Q: What does r2SCAN+rVV10 give for monoclinic SbTeI (C2/m, #12)?
A: The crystal cohesive energy is 2.51 eV atom⁻¹.

Task: estimate the revPBE+D3 result for AlB2-type ScB2.
Answer: bulk modulus K 204 GPa
Measurements on ScB2 (P6/mmm) find a bulk modulus of 196 GPa (powder, high-pressure X-ray diffraction).

Q: What does revPBE+D3 give for monoclinic TeCl4 (C2/c, #15)?
A: The cell volume per atom is 29.6 Å^3/atom.
In the lab, it shows a volume of 30.23 Å³/atom (diffraction).

Task: estimate the rev-vdW-DF2 result for hcp Ho (P63/mmc) (remark: 4f moments left out).
Answer: net magnetization 0.00 μ_B/atom
Experimentally, it has a saturation moment per atom of 10.34 μB (hcp, 0 K).